Calculated properties

crystal & symmetry & system & measured & functional & remark & calculated bandgap energy [eV] \\
\hline
NbRhCoGa & F-43m & - & - & HSE06 & doubtful & 0.3 \\
Ca2SnO4 & Pbam & - & band gap 5.05 eV & SCAN & - & 3.4 \\
PbAl2ZrO6(11-20) & P-3m1 & film 6.9 angstroms in thickness & - & HSE06 & - & 2.7 \\
CrPdAg2 & P4/mmm & - & - & r²SCAN & - & 0.0 \\
V4Pd5(001) & I4/mmm & film 7.4 angstroms in thickness & - & PBEsol & - & 0.0 \\
Ti4RhAg & - & slab cut parallel to the (110) plane, thickness ≈ 8 Å, Au substituted for the outermost Rh & - & HSE06 & - & 0.0 \\
PbI2 & P3m1 & two-dimensional (2D) nanosheet, 1-layer-thick film & PbI2 (R-3m): band gap 2.8 eV (film, 2 layers, scanning tunnelling spectroscopy) & HSE12 & - & 3.5 \\
Ca2CdBi2 & Cmc21 & (010) surface, 17.5 Å film & - & HISS & - & 0.8 \\
pyrite-type RhO2(110) & - & film 5.1 angstroms in thickness & - & PBEsol & - & 0.0 \\
BaSrMgS2I2 & I4mm & - & - & HSE06 & - & 3.2 \\
BaLaAsSe & R3m & - & - & B3PW91 & - & 1.7 \\
Co2ZrTi2Ge4 & C2/m & - & - & HSE06 & - & 0.0 \\
Zr4WZn3(110) & P4/mmm & film 7.1 angstroms in thickness & - & r2SCAN+SOC & - & 0.0 \\
Na2ZnCl2Br2 & Cmmm & - & - & PBEsol & - & 3.3 \\
LaRuSn & - & slab cut parallel to the (001) plane, ~10 Å thick, indexed on the ordered crystal's axes, outermost La replaced by Ce & - & HSEsol & - & 0.0 \\
NaH3ZnO3(100) & P42bc & film 10.7 angstroms in thickness & - & HSEsol & - & 4.3 \\
In2Ga3AsSb4 & Imm2 & (010) surface, 6.6 Å film & - & HSE06 & - & 0.4 \\
La6RhSn2(10-10) & P-62m & film 22.0 angstroms in thickness & - & r²SCAN & - & 0.0 \\
CdS(110) & P42/mnm & film 17.5 angstroms in thickness & bulk CdS (P63mc): band gap 2.42 eV (bulk) & N12-SX & - & 0.2 \\
IrGeSe & - & slab cut parallel to the (001) plane, thickness ≈ 14 Å, indices referred to the ordered cell & - & HSE06 & - & 0.0 \\
LiZrPtGa & F-43m & - & - & HSE12 & - & 1.9 \\
SiGe3S4 & Cm & - & - & rVV10 & - & 0.0 \\
Na2Cu2ZrS4(001) & C2/m & film 19.5 angstroms in thickness & - & HSE12s & doubtful: the run may have ended in a false, metastable or unconverged electronic or spin state & 0.9 \\
La3Pt4Ge2(001) & C2/m & film 16.5 angstroms in thickness & - & HSE06 & - & 0.0 \\
Ba2VO4(001) & I4/mmm & film 6.6 angstroms in thickness & - & PBEsol & - & 0.0 \\
Sr4CrMoO8 & Cmmm & - & - & rSCAN & - & 0.0 \\
hexagonal BaBr2 & P-62m & (10-10) surface, 7.3 Å film & - & evGW0@r2SCAN & - & 8.0 \\
rutile (TiO2) & - & (110) face, film 6.5 angstroms in thickness & bulk TiO2 (rutile, P42/mnm): band gap 3.0 eV (direct) & r²SCAN & - & 2.8 \\
Pd2AuCu4 & Cmcm & - & - & LDA & - & 0.0 \\
Na3ScF6(001) & P21/c & film 12.2 angstroms in thickness & - & HSE06 & - & 8.2 \\
Ru2Co2NiSi10 & - & slab cut parallel to the (110) plane, thickness ≈ 9 Å, indices referred to the ordered cell & - & HSE12 & - & 0.0 \\
Ir5Pd & P-3m1 & - & - & BLYP & - & 0.0 \\